Computed values

formula  symmetry  system  theory  remark  bulk modulus B [GPa]  experimental value
PbSnBr$_4$  R$\bar{3}$m  -  DFT (LDA)  -  24  -
zinc-blende HgS  -  -  r²SCAN+rVV10  -  62  HgS (P3221): bulk modulus 19.4 GPa (powder, high-pressure X-ray diffraction to 20 GPa)
MgAlSe$_2$I  P2/m  -  DFT (PBEsol)  -  34  -
Cd$_2$AsI  R3m  -  PBE+D3(BJ)  -  26  -
NbNiSi  F$\bar{4}$3m  -  PET-OMat-S (machine-learned potential)  -  181  -
HfZrN2  P4/mmm  -  DFT (PBE)  -  262  -
FeCoPt$_2$  I$\bar{4}$m2  -  EAM (force field)  -  230  -
PtNiCu$_2$  C2/m  -  EAM (force field)  -  179  -
HgZnS$_2$  P3m1  -  PET-OMat-S+D3(BJ) (machine-learned potential)  -  63  -
anatase HfO2  I41/amd  -  PW91  -  184  HfO2 (PbCl2 type, Pnma): bulk modulus 340 GPa
AsAlO$_3$  R3m  -  PBEsol+D3(BJ)  -  119  -
CsRbBr$_8$  Pc  -  PET-OMat-S (machine-learned potential)  -  4  -
AlN  F$\bar{4}$3m  -  MACE-MPA-0 (machine-learned potential)  -  206  AlN (wurtzite, P63mc): bulk modulus 208 GPa
Bi2Te2ClI  P3m1  -  PBE+D3(BJ)  -  22  -
HfTi$_3$Al$_2$C$_2$  P3m1  -  MACE-MPA-0 (machine-learned potential)  -  134  -
Hf3VN4  Pm-3m  on the lattice of Hf3TiN4  DFT (PBEsol)  -  271  -
CdZn$_3$S$_2$Se$_2$  P3m1  -  DFT (PBE)  -  57  -
GeHf$_5$N$_8$  I$\bar{4}$  -  PET-OMat-S (machine-learned potential)  doubtful: the cell is unstable against strain in DFT  106  -
InGaPSb  R3m  -  DFT (r2SCAN)  -  60  -
LaYAl$_2$O$_6$  P4/mmm  -  MACE-MPA-0+D3(BJ) (machine-learned potential)  -  200  -
Fe$_3$MnNi$_2$B$_6$  Amm2  -  MACE-MPA-0 (machine-learned potential)  -  218  -
NbWC  P3m1  -  SevenNet-l3i5 (machine-learned potential)  -  211  -
body-centered cubic Tl  -  -  DFT (PBEsol)  -  37  Tl (hcp, P63/mmc): bulk modulus 35.9 GPa
CaAl$_2$ZrO$_6$  P4/mmm  -  DFT (PBEsol)  -  208  -
Ga$_2$AlBSb$_4$  Cm  -  MACE-MPA-0 (machine-learned potential)  -  56  -
In$_4$NP$_2$As  R3m  -  GFN1-xTB (tight binding)  -  61  -
GaAs  -  -  DFT (PBE)  -  61  bulk modulus 75 GPa (cubic)
fluorite TiO2  Fm-3m  -  DFT (PBE)  -  249  TiO2 (rutile, P42/mnm): bulk modulus 217.1 GPa
TiPtS$_2$Se$_2$  Pm  -  PBE+D3(BJ)  -  46  -
SnCd$_2$Te$_3$  I4/mmm  -  PET-MAD-S 1.6 (machine-learned potential)  -  46  -
Cu  Fm-3m  -  DFT (PBE)  doubtful  142  bulk modulus 139 GPa (fcc, synchrotron powder XRD under pressure)
AgPbAlAs$_2$  Pmmm  -  PET-OMat-S (machine-learned potential)  -  43  -